Computed values

According to r2SCAN, B19 IrW has a lattice parameter along the a axis of 4.465 Å, a b-axis lattice constant of 2.771 Å, a c-axis lattice parameter of 4.834 Å, a density of 20.88 g/cm³, an average nearest-neighbor distance of 2.725 Å and an average bond length from Ir to its 12 closest atoms of 2.768 Å. When IrW (Pmma) is measured, a = 4.452, b = 2.76, c = 4.811 Å (diffraction, on the paper's own axes).

At the r2SCAN+D3(BJ) level, a sheet of WSTe shows a lattice parameter along the a axis of 3.349 Å, an average nearest-neighbor distance of 2.523 Å and a z_max − z_min of the atomic positions of 3.370 Å.

At the r2SCAN level, Ru2Si (space group Pnma) shows a lattice parameter along the a axis of 5.263 Å, a b-axis lattice constant of 4.007 Å, a c-axis lattice parameter of 7.389 Å, a density of 9.812 g/cm³, an average nearest-neighbor distance of 2.444 Å and an average bond length from Si to its 10 closest atoms of 2.580 Å. Experimentally, it has a density of 9.75 g/cm³ (orthorhombic).

According to HSE06+D3, InSH (space group Pm, monoclinic) has a lattice parameter along the a axis of 3.869 Å, a b-axis lattice constant of 10.46 Å, a c-axis lattice parameter of 3.869 Å, a density of 3.620 g/cm³, an average nearest-neighbor distance of 1.925 Å and a lattice parameter β (conventional cell) of 120.0 °.

At the PBEsol level, Ta2Co3Ru (space group R-3m) shows a lattice parameter along the a axis of 4.739 Å, a c-axis lattice parameter of 11.97 Å, a density of 13.68 g/cm³, an average nearest-neighbor distance of 2.515 Å and an average bond length from Ta to its 16 closest atoms of 2.839 Å.

At the r2SCAN level, wurtzite CdTe (space group P6_3mc, hexagonal) shows a lattice parameter along the a axis of 4.632 Å, a c-axis lattice parameter of 7.597 Å, a density of 5.647 g/cm³, an average nearest-neighbor distance of 2.839 Å and an average bond length from Cd to its 4 closest atoms of 2.841 Å. Experimentally, it has a = 4.57, c = 7.47 Å and a density of 5.9 g/cm³ (wurtzite, 300 K).

According to PBEsol, rhombohedral perovskite CsGeI3 (remark: doubtful: the k-mesh, or the interpolation on it, may be too coarse) has a lattice parameter along the a axis of 8.276 Å, a c-axis lattice parameter of 10.49 Å, a density of 4.692 g/cm³, an average nearest-neighbor distance of 3.045 Å and an average bond length from Ge to its 3 closest atoms of 2.772 Å. In experiments on it, a = 8.358, c = 10.61 Å (293 K, diffraction).

According to r2SCAN, NbAu3Zn2 (space group P4/mmm) has a lattice parameter along the a axis of 2.986 Å, a c-axis lattice parameter of 10.95 Å, a density of 13.86 g/cm³, an average nearest-neighbor distance of 2.769 Å and an average bond length from Nb to its 12 closest atoms of 2.916 Å.